Benchmark for fcc Pd

Volume: calculated: r²SCAN 14.97 Å³/atom; r²SCAN+D3 14.7 Å³/atom; r²SCAN+rVV10 14.8 Å³/atom; SG4 14.53 Å³/atom; PET-OMat-S (machine-learned potential) 15.33 Å³/atom; vdW-DF3-opt2 14.93 Å³/atom; MS2 14.61 Å³/atom; PET-OMAD-S (machine-learned potential) 14.54 Å³/atom; HSE06 14.92 Å³/atom; GGA-PBE 15.32 Å³/atom; BEEF-vdW 15.77 Å³/atom; GFN1-xTB (tight binding) 15.83 Å³/atom; optB86b-vdW 14.88 Å³/atom; LDA 14.16 Å³/atom | experiment: 14.71 Å³/atom (diffraction); 14.75 Å³/atom (diffraction)